Calculated properties

DD-RSH-CAM+SOC gives a neutral Se vacancy (site 3 of 3) in Ca4MgSe5 [R-3m] (40-atom cell) a theoretical width of the largest electronic gap close to EF of 1.477 eV and a theoretical gap between the highest occupied and lowest unoccupied levels of 1.365 eV.
DD-r²SCANH gives Zn-site Ir (Ir_{Zn}) in ilmenite-type ZnTiO3 [R-3] (site fraction 1/14) a theoretical width of the largest electronic gap close to EF of 2.747 eV, a theoretical gap between the highest occupied and lowest unoccupied levels of 0.000 eV, a total magnetization of the cell of 1 μ_B and a maximum local spin moment of 0.134 μ_B. Experiment gives undoped ZnTiO3 (R-3) a band gap of 3.1 eV.
HSEsol gives Cu2CoGeS4 [I-42m] (remark: not the ground state) a theoretical width of the largest electronic gap close to EF of 1.278 eV, a theoretical gap between the highest occupied and lowest unoccupied levels of 1.278 eV and a maximum local spin moment of 2.503 μ_B.
DFT-HSE06 predicts that Cd substituting for Co in Cr2CoGaO6 [R3] (1 in 4) (remark: doubtful) has a theoretical width of the largest electronic gap close to EF of 1.215 eV.
DFT-HSE06 gives Li substituting for Ag in AgAlS2 [P3m1] (1 in 9) a theoretical width of the largest electronic gap close to EF of 2.966 eV and a theoretical gap between the highest occupied and lowest unoccupied levels of 2.966 eV. Experiment gives undoped AgAlS2 (I-42d) a band gap of 3.13 eV (single crystal, room-temperature gap).
DFT-HSE06 predicts that S-site Se (Se_{S}) (site 5 of 6) in Cd2ZnS3 [Cm] (site fraction 1/18) has a theoretical width of the largest electronic gap close to EF of 2.351 eV and a theoretical gap between the highest occupied and lowest unoccupied levels of 2.351 eV.
HSE06+D3(BJ) gives BiSb5S2Te7 [P1] a theoretical width of the largest electronic gap close to EF of 0.535 eV and a theoretical gap between the highest occupied and lowest unoccupied levels of 0.535 eV.
r²SCAN+D4 gives a neutral Mg vacancy (V_{Mg}) in MgCdTe2 [Pmn21] (simulation box of 32 atoms) (remark: doubtful: the moment doesn't fit the electron count, so bands are partly filled on this k-mesh) a theoretical width of the largest electronic gap close to EF of 1.841 eV and a theoretical gap between the highest occupied and lowest unoccupied levels of 0.000 eV.
DFT-r2SCAN predicts that P-site Si (Si_{P}) in FePS [P21/c] (with 6.25% silicon) has a theoretical width of the largest electronic gap close to EF of 0.618 eV and a theoretical gap between the highest occupied and lowest unoccupied levels of 0.000 eV. In experiments on undoped FePS (arsenopyrite type, P21/c), the band gap is 0.25 eV (ceramic, thermal gap, from resistivity above 500 K, resistivity vs temperature).
HSEsol predicts that Mn-site Bi (Bi_{Mn}) in Sr2MnTe2F2 [P-4m2] (site fraction 1/4) has a theoretical width of the largest electronic gap close to EF of 1.362 eV, a theoretical gap between the highest occupied and lowest unoccupied levels of 0.000 eV, a total magnetization of the cell of 4 μ_B and a maximum local spin moment of 4.559 μ_B.
DFT-HSE06 predicts that a neutral Ti vacancy (5-fold site) in Ti3SiO8 [Cm] (36-atom cell) (remark: doubtful) has a theoretical width of the largest electronic gap close to EF of 2.090 eV.
HISS predicts that NaAl11N12 [R3] (long dopant–dopant distance) has a theoretical width of the largest electronic gap close to EF of 2.851 eV, a theoretical gap between the highest occupied and lowest unoccupied levels of 1.752 eV and a maximum local spin moment of 0.662 μ_B.
rVV10 gives Cu-site Ag (Ag_{Cu}) in CuSiO3 [Pmma] (site fraction 1/8) (remark: not the ground state) a theoretical width of the largest electronic gap close to EF of 1.230 eV and a theoretical gap between the highest occupied and lowest unoccupied levels of 0.595 eV. In experiments on undoped CuSiO3 (dehydrated dioptase, R-3), the band gap is 3.52 eV (powder, 300 K, UV-VIS reflectance).
TM predicts that Se substituting for Te (3-fold site) in SnSb2Te4 [R-3m] (1 in 16) has a theoretical width of the largest electronic gap close to EF of 0.376 eV and a theoretical gap between the highest occupied and lowest unoccupied levels of 0.376 eV.
HISS predicts that BaGa [R-3m] (remark: doubtful) has a theoretical width of the largest electronic gap close to EF of 0.309 eV and a theoretical gap between the highest occupied and lowest unoccupied levels of 0.309 eV.
DFT-HSE06 predicts that Si-site B (B_{Si}) (site 2 of 2) in HfSiC2 [P63mc] (site fraction 1/12) has a theoretical width of the largest electronic gap close to EF of 1.274 eV, a theoretical gap between the highest occupied and lowest unoccupied levels of 1.274 eV, a total magnetization of the cell of 1 μ_B and a maximum local spin moment of 0.320 μ_B.
GW (G₀W₀@r²SCAN) predicts that a neutral P vacancy (site 4 of 5) in B6P5As [Cm] (24-atom cell) (remark: doubtful: the cell, or its vacuum, may be too small for this result) has a theoretical width of the largest electronic gap close to EF of 1.431 eV and a theoretical gap between the highest occupied and lowest unoccupied levels of 1.431 eV.
DFT-HSE06 gives In-site Pb (Pb_{In}) (next to 1 P and 3 S) in In5P3S3 [Pm] (site fraction 1/15) (remark: doubtful: a hybrid seldom loses a moment, so this one has probably kept a false state from its start) a theoretical width of the largest electronic gap close to EF of 0.991 eV, a theoretical gap between the highest occupied and lowest unoccupied levels of 0.000 eV, a total magnetization of the cell of 0.000 μ_B and a maximum local spin moment of 0.000 μ_B.
DD-RSH-CAM gives a neutral B vacancy (site 2 of 2) in Ca4LuB3O10 [Cm] (36-atom cell) (remark: doubtful) a theoretical width of the largest electronic gap close to EF of 4.664 eV.
DFT (LDA) predicts that Te-site Re (Re_{Te}) in beta-TeO3 (site fraction 1/8) has a theoretical width of the largest electronic gap close to EF of 1.605 eV and a theoretical gap between the highest occupied and lowest unoccupied levels of 0.000 eV. Experiment gives undoped TeO3 (VF3-type rhombohedral (phase I, beta-TeO3), R-3c) a band gap of 3.25 eV (powder).
DFT-r2SCAN gives a neutral O interstitial (O_{i}) in LiLaC2O6 [C2/c] (simulation box of 40 atoms) (remark: doubtful) a theoretical width of the largest electronic gap close to EF of 4.862 eV and a theoretical gap between the highest occupied and lowest unoccupied levels of 4.862 eV.
DFT-HSE06 predicts that Cu-site Cd (Cd_{Cu}) in β-CuGaO2 (site fraction 1/8) has a theoretical width of the largest electronic gap close to EF of 0.413 eV and a theoretical gap between the highest occupied and lowest unoccupied levels of 0.000 eV. As measured, CuGaO2 (Pna21) has an optical gap of 1.47 eV (at an unstated temperature, by diffuse reflectance, on a powder).
DFT-HSE06 predicts that shcherbinaite (V2O5) (remark: doubtful: it relaxed to a cell whose proportions differ from the given one's by over 8%) has a theoretical width of the largest electronic gap close to EF of 3.647 eV and a theoretical gap between the highest occupied and lowest unoccupied levels of 3.647 eV. In experiments on it, the band gap is 2.23 eV.
PBE0 predicts that a neutral N vacancy (V_{N}) (2-fold site) in SrN6 [Fddd] (simulation box of 56 atoms) has a theoretical width of the largest electronic gap close to EF of 3.644 eV, a theoretical gap between the highest occupied and lowest unoccupied levels of 2.113 eV, a total magnetization of the cell of 1 μ_B and a maximum local spin moment of 0.182 μ_B.